monoclinic Bi4SOSe2Cl4 (space group Cm) by r²SCAN+D3(BJ) -> volume 27.1 Å^3/atom
orthorhombic Al2B3As3Sb2 (space group Imm2), at 16 GPa by PET-MAD-S 1.6 (machine-learned potential) -> volume 16.6 Å^3/atom
orthorhombic Ta2TiC2 (space group Immm) by PET-OMAD-S (machine-learned potential) -> volume 12.4 Å^3/atom
cubic indium orthoniobate (space group F-43m) by optB88-vdW -> volume 30.3 Å^3/atom; vs measured: InNbO4 (P2/c): volume = 11.96 Å³/atom (diffraction)
tetragonal In2GeO (space group I-42d) by vdW-DF-cx -> volume 22.4 Å^3/atom
zircon-type ZrSiO4, +4.5% equibiaxial strain in (110) by GGA-PBEsol -> volume 11.3 Å^3/atom; vs measured: unstrained ZrSiO4 (I41/amd): volume = 10.91 Å³/atom (diffraction)
trigonal BaSbAsO6 (space group P312), at 16 GPa by DFT-LDA -> volume 12.6 Å^3/atom
hexagonal PdBa (space group P63/mmc) by r²SCAN+rVV10 -> volume 30.4 Å^3/atom